Compound, Space group, Case, Theory, Remark, Result, experimental value
YGa2AlN4, Cmm2, -, BLYP, -, volume 13.5 Å^3/atom, -
TaSiC2, P3m1, "substitutional P impurity at the C site (P(C)) (site 3 of 6), 1 out of 18", DFT-PBEsol, -, DOS within ~0.4 eV of E_F 0.333 states/eV per atom, -
TaNbAsP, Imm2, -, DFT-PBE, doubtful: it includes the strain energy of another functional's geometry, E_form -0.79 eV per atom, -
Pb4S2SeTe, R3m, "(11-20)-oriented surface, film 11.0 angstroms in thickness", BLYP, -, E_vac − E_CBM 3.44 eV, -
CdF2, -, "thin (111)-oriented layer, ca. 10 Å thick, outermost fluorine exchanged for bromine", DFT-PBE, -, ionisation energy 7.12 eV, -
TiW7, P2/m, "neutral W-on-Ti antisite defect (W(Ti)), in the titanium-rich limit, using a cell of 32 atoms", DFT-r2SCAN, doubtful: it includes the strain energy of another functional's geometry, E_f 0.16 eV, -
Co3Ir, P63/mmc, -, DFT-PBE, -, lattice parameter a 5.139 Å; unit-cell parameter c 4.122 Å, -
CoNi2Si6, I4/mmm, "(100)-oriented surface, film 3.8 angstroms in thickness", MACE-MPA-0 (machine-learned potential), -, surface formation energy 1.40 J/m^2, -
tetradymite-type Bi2Se2Te, -, "ultrathin sheet, 3 monolayers", HSE06@PBE, -, calculated E_g (direct) 1.065 eV, "bulk Bi2Se2Te (alloy, R-3m): band gap 0.25 eV (ARPES at 10-80 K)"
HfZr2TiS6O2, C2, -, DFT-PBEsol, -, ρ 4.121 g cm⁻³; average distance from each atom to its closest neighbor 2.201 Å; lattice parameter a 6.945 Å; b 10.60 Å; unit-cell parameter c 6.932 Å; angle β between the conventional lattice vectors a and c 90.16 deg, -
MnP-type IrSi, -, "(001)-oriented surface, film 6.3 angstroms in thickness", PET-OMat-S (machine-learned potential), -, surface formation energy 1.93 J/m^2, -
Cu2InAlO4, P-3m1, "(10-10)-oriented surface, film 8.0 angstroms in thickness", DFT-PBEsol, -, E_vac − E_CBM 4.46 eV, -